[PBE] Hf6ZrTiC2N6 (space group Pm), neutral C-on-N antisite defect (site 1 of 6), 32-atom supercell: average outward movement of the atoms coordinating the defect site = -0.016 angstrom, largest displacement magnitude among host-lattice atoms = 0.021 angstrom
[rVV10] NbV (100) (space group Cmmm), 9.6-Å-thick slab: workfunction = 3.97 eV
[LDA] NaKCl2 (space group R-3m), (11-20) surface, 6.4 Å film: ionization potential (IP) = 6.02 eV
[PBEsol] HfTiGe2Si2 (space group F222), substitutional Mn on the Ti site, on 1 of 6 sublattice sites: density of states N(E) averaged over approximately EF ± 0.4 eV = 0.349 states/eV per atom, spin polarization ratio near the Fermi energy = 2.23 %, net spin magnetic moment per cell = 1.065 Bohr magnetons, highest spin magnetic moment among all atomic sites = 1.627 Bohr magnetons
[PBE] trimanganese silicide (space group Fm-3m) (remark: doubtful): magnetic moment per atom = 0.25 μB per atom
[PBEsol+D3(BJ)] caustic soda (space group Pbcm), neutral O vacancy defect, 24-atom supercell: computed max. energy gap near EF = 3.820 eV, computed energy separation between the highest filled and lowest empty states = 3.820 eV
[PBE] ThCr2Si2-type BaRu2As2 (101) (space group I4/mmm), 7.9-Å-thick slab: surface formation energy = 1.21 J m-2
[rigid-ion Morse (force field)] alpha-PbO2-type germanium(IV) oxide (010), 8.1-Å-thick slab (remark: doubtful): surface formation energy = 1.57 J m-2
[r2SCAN+D3(BJ)] ScInN2 (space group P3m1): computed bandgap energy = 1.83 eV
[rev-vdW-DF2] Fe2SSe (space group P4/nmm), substitutional Sb on the Se site, biaxial ε∥ = +1.5% on (001), 25% Sb: unit cell dimension a = 3.654 angstrom, unit-cell edge length c = 10.57 angstrom, average nearest-neighbor distance at the 4-coordinate dopant site = 2.525 angstrom
[MACE-MPA-0 (machine-learned potential)] NiCu3 (010) (space group C2/m), 6.3-Å-thick slab: surface formation energy = 1.72 J m-2
[PBE] rock-salt MnO (space group Fm-3m), (110) surface, 9.4 Å film (remark: not the ground state): average distance from each atom to its closest neighbor = 2.131 angstrom, separation of the film's two opposite outermost atomic planes = 7.658 angstrom, shortest interatomic contact = 2.043 angstrom
[WC] FeAl6 (space group Cmcm), neutral interstitial O atom, supercell size: 28 atoms, chemical potential limit: Al-rich (remark: doubtful: it includes the strain energy of another functional's geometry): energy of formation = -2.26 eV
[r²SCAN] TiSiC2 (space group Cm): unit cell dimension a = 26.36 angstrom, lattice constant b = 3.199 angstrom, unit-cell edge length c = 5.566 angstrom
[PBE] ZrTaMo (010) (space group Cmmm), 20.8-Å-thick slab: workfunction = 4.20 eV
[r²SCAN] Tl2SrPbI6 (space group C2/m): atomic volume = 43.0 A^3/atom
[PBE] Al2CO (space group P-6m2), (11-20) surface, 8.7 Å film: electron affinity = 2.88 eV
[PBEsol] K2NiF4-type dipotassium manganese tetrafluoride (001), 19.7-Å-thick slab: computed bandgap energy = 0.98 eV
[PBEsol] Nb3CN2 (space group P-6m2), neutral N self-interstitial, 24-atom supercell: density of states N(E) averaged over approximately EF ± 0.4 eV = 0.236 states/eV per atom
[r2SCAN+rVV10] CaC2 (space group I4/mmm), neutral C vacancy, 48-atom cell (remark: doubtful: the moment doesn't fit the electron count, so bands are partly filled on this k-mesh): net spin magnetic moment per cell = 2.148 Bohr magnetons, highest spin magnetic moment among all atomic sites = 1.550 Bohr magnetons
[PBE] Fe2CoZn (space group P4/mmm): unit cell dimension a = 3.619 angstrom, unit-cell edge length c = 3.661 angstrom
[MACE-MPA-0 (machine-learned potential)] PtPdCo2Ge4 (space group Pm): atomic volume = 14.9 A^3/atom
[optB88-vdW] CdPb3Se4 (space group Pm-3m): B0 = 47 GPa
[MACE-MPA-0 (machine-learned potential)] TaNbP2 (space group Pc): transverse acoustic velocity vT in polycrystalline form = 3.684 km/s, Debye temperature derived from elastic moduli = 489.0 K
[PBE] B2 MgPd: E_form = -0.73 eV per atom
[revPBE] In3AlP4 (010) (space group Cm), 8.3-Å-thick slab: ionization potential (IP) = 5.25 eV
[PBE] B1 lead monotelluride, neutral Pb self-interstitial, 32-atom supercell: computed max. energy gap near EF = 0.492 eV, computed energy separation between the highest filled and lowest empty states = 0.000 eV [experimental value: undoped PbTe (rock salt, Fm-3m): band gap 0.19 eV (4 K, earlier experiment)]
[LDA] Pb6SSe5 (space group C2/m) (remark: doubtful: it includes the strain energy of another functional's geometry): E_form = -0.51 eV per atom
[r²SCAN] Zr3N2 (space group R-3c), substitutional O on the N site, on 1 of 12 sublattice sites: density of states N(E) averaged over approximately EF ± 0.4 eV = 0.413 states/eV per atom
[HSE06] orthorhombic calcium titanium trioxide (001), 8.0-Å-thick slab: computed bandgap energy = 3.83 eV [experimental value: bulk CaTiO3 (perovskite, Pnma): band gap 3.56 eV]
[WC] InFe3O6 (space group R3): highest spin magnetic moment among all atomic sites = 3.795 Bohr magnetons
[PBEsol] Zr2Fe (space group I4/mcm), Mn substituting for Fe, 12.5% Mn: density of states N(E) averaged over approximately EF ± 0.4 eV = 1.113 states/eV per atom